{"formula": "Ca1 I1 Ni1 P1", "sg": "#160", "xc": "DFT (PBE)", "volume per atom [Å^3/atom]": 27.4}
{"formula": "Fe₂CoAu intermetallic", "sg": "#123", "case": "-1.5% (110) biaxial strain", "xc": "DFT (PBE)", "remark": "doubtful", "c-axis lattice parameter [Å]": 5.534, "average nearest-neighbor distance [Å]": 2.467}
{"formula": "PbSi6C7", "sg": "R3m", "case": "-0.5% biaxial strain in the (0001) plane", "xc": "DFT (PBEsol)", "density of electronic states g(E) within roughly 0.4 eV on either side of the Fermi level [states/eV per atom]": 0.039, "E_strained − E_unstrained [meV atom⁻¹]": 0.930, "average of the two in-plane principal stresses (tension taken as positive) [GPa]": -2.551}
{"formula": "LiSr4Mg", "sg": "I422", "case": "-1.5% biaxial strain in the (100) plane", "xc": "DFT (PBEsol)", "c-axis lattice parameter [Å]": 6.831, "theoretical density [g cm⁻³]": 2.507, "average nearest-neighbor distance [Å]": 3.554, "smallest first-neighbour distance of strontium [Å]": 3.624, "largest Sr–ligand distance in the first coordination shell [Å]": 4.616, "lattice strain perpendicular to the (100) planes [%]": 1.951}
{"formula": "S1 Se1 Sn2", "sg": "#123", "xc": "PW91", "volume per atom [Å^3/atom]": 27.1}
{"formula": "C1 N2 V6", "sg": "#149", "xc": "SevenNet-0 (machine-learned potential)", "volume per atom [Å^3/atom]": 10.6}
{"formula": "scandium gallium aluminum nitride (ScGaAl₆N₈)", "sg": "#12", "case": "+1.5% (100) biaxial strain", "xc": "DFT (PBEsol)", "largest Ga–ligand distance in the first coordination shell [Å]": 2.120, "lattice strain perpendicular to the (100) planes [%]": -1.119}
{"formula": "tantalum niobium oxide (TaNbO₅)", "sg": "#10", "case": "-1.2% (001) biaxial strain", "xc": "DFT (PBEsol)", "computed VBM–CBM gap [eV]": 2.74}
{"formula": "hafnium molybdenum oxide (HfMoO₄)", "sg": "#14", "xc": "DFT (PBEsol)", "volume per atom [Å^3/atom]": 11.8}
{"formula": "lead nickel fluoride (Pb₂NiF₆)", "sg": "#64", "xc": "r2SCAN meta-GGA", "net magnetization [μ_B/atom]": 0.22}
{"formula": "Mo1 S2 Se2 W1", "sg": "#156", "xc": "SevenNet-l3i5+D3(BJ) (machine-learned potential)", "remark": "without LO-TO splitting", "top zone-centre optical mode [cm^-1]": 419}
{"formula": "zinc-blende cadmium selenide", "case": "at 6 GPa", "experiment": "CdSe (zincblende, F-43m) at ambient pressure: zone-centre TO phonon = 169 cm⁻¹ (300 K)", "xc": "PBEsol+D3(BJ)", "remark": "without LO-TO splitting", "top zone-centre optical mode [cm^-1]": 215}
{"formula": "WCo₃ intermetallic", "sg": "#221", "xc": "rSCAN", "density of electronic states g(E) within roughly 0.2 eV on either side of the Fermi level [states/eV per atom]": 0.339, "avg. Fermi velocity vF [10⁵ m/s]": 3.365, "spin polarisation in the vicinity of the Fermi level [%]": -38.16, "largest atomic spin magnetic moment [Bohr magnetons]": 0.478}
{"formula": "YIn2N3", "sg": "P-3m1", "case": "on the lattice of YSc2N3", "xc": "DFT-LDA", "computed min. direct gap [eV]": 1.170}
{"formula": "hafnium zirconium niobium oxide (Hf₂ZrNbO₈)", "sg": "#25", "case": "(010)-plane biaxial strain: +2.4%, cell clamped out of plane", "xc": "DFT (PBE)", "E_strained − E_unstrained [meV atom⁻¹]": 13.34, "average of the two in-plane principal stresses (tension taken as positive) [GPa]": 7.302}
{"formula": "indium(III) antimonide (InSb)", "sg": "#123", "experiment": "InSb (F-43m): volume = 33.85 Å³/atom (diffraction)", "xc": "DFT (PBEsol)", "volume per atom [Å^3/atom]": 28.0}
{"formula": "magnesium tin oxide (MgSn₃O₄)", "sg": "#6", "xc": "PET-OMat-S (machine-learned potential)", "volume per atom [Å^3/atom]": 20.3}
{"formula": "CuAu-ordered copper indium diselenide", "case": "+2% [001] uniaxial strain", "xc": "DFT (PBE)", "minimum optical phonon frequency ω_min at the Γ point (imaginary modes negative) [cm^-1]": 53.20}
{"formula": "B7 N4 P3", "sg": "#160", "case": "+1.5% (0001) biaxial strain", "xc": "DFT (PBE)", "density of electronic states g(E) within roughly 0.4 eV on either side of the Fermi level [states/eV per atom]": 0.028}
{"formula": "rutile germania", "sg": "#136", "case": "under uniaxial strain of -3.6% in the [001] direction, other dimensions fixed", "xc": "DFT (PBEsol)", "average nearest-neighbor distance [Å]": 1.850, "smallest first-neighbour distance of oxygen [Å]": 1.850, "largest O–ligand distance in the first coordination shell [Å]": 1.911}
{"formula": "chromium tetraboride (CrB₄)", "sg": "#71", "experiment": "a = 2.872, b = 4.748, c = 5.486 Å (293 K, diffraction, on the paper's own axes); CrB4 (Pnnm): density = 4.25 g/cm³ (theoretical density)", "xc": "DFT (PBEsol)", "length of lattice vector a [Å]": 2.829, "cell parameter along the b axis [Å]": 4.709, "c-axis lattice parameter [Å]": 5.463, "theoretical density [g cm⁻³]": 4.346, "average nearest-neighbor distance [Å]": 1.795}
{"formula": "lithium indium telluride (LiInTe₂)", "sg": "#74", "xc": "MACE-MPA-0 (machine-learned potential)", "Voigt–Reuss–Hill shear modulus [GPa]": 14.18, "Young's modulus (Voigt–Reuss–Hill average) [GPa]": 36.57, "ω_max(Γ) of the simulation cell [cm^-1]": 207.4, "total energy with respect to the R-3m-ordered phase [meV atom⁻¹]": 23.15, "Poisson's ratio (Voigt–Reuss–Hill average)": 0.289, "speed of sound (longitudinal, polycrystalline) [km s⁻¹]": 2.924}
{"formula": "hafnium molybdenum oxide (HfMoO₅)", "sg": "#31", "case": "at 2 GPa", "xc": "DFT (PBEsol)", "remark": "doubtful", "hole eff. mass (directional harmonic avg.) [m0]": 3.511}
{"formula": "YHf2V", "sg": "Pmm2", "xc": "PET-OMat-S (machine-learned potential)", "ΔHf [eV per atom]": 0.34}
{"formula": "Li2VNbO6", "sg": "R3", "xc": "DFT (PBE)", "remark": "doubtful", "hole eff. mass (directional harmonic avg.) [m0]": 3.034}
{"formula": "Ge1 Mg1 O6 Si1 Zn1", "sg": "#146", "xc": "HSE06 hybrid DFT", "computed min. direct gap [eV]": 5.318}
{"formula": "Al1 B1 Ga1 N3", "sg": "#8", "xc": "MACE-MPA-0 (machine-learned potential)", "remark": "doubtful: it includes the strain energy of another functional's geometry", "ΔHf [eV per atom]": -0.56}
{"formula": "InAlPAs", "sg": "P3m1", "case": "-1% biaxial strain in the (0001) plane", "xc": "GFN1-xTB (tight binding)", "volume per atom [Å^3/atom]": 23.4}
{"formula": "dysprosium cobalt aluminum silicide (Dy₃Co₉Al₃Si₂)", "sg": "#189", "xc": "DFT (PBE)", "length of lattice vector a [Å]": 9.354, "c-axis lattice parameter [Å]": 3.136}
{"formula": "rhombohedral BTO", "experiment": "volume = 12.84 Å³/atom (diffraction)", "xc": "rigid-ion Morse (force field)", "remark": "doubtful", "volume per atom [Å^3/atom]": 12.8}
{"formula": "strontium bismuth niobium oxide (Sr₂BiNbO₆)", "sg": "#123", "xc": "LAK", "density of electronic states g(E) within roughly 0.2 eV on either side of the Fermi level [states/eV per atom]": 0.120}
{"formula": "zirconium tetrabromide (ZrBr₄)", "sg": "#13", "case": "+3% (001) biaxial strain", "xc": "r2SCAN+D3(BJ)", "remark": "doubtful: the k-points may have missed a band edge, or a crossing of bands", "me* [m0]": 3.41}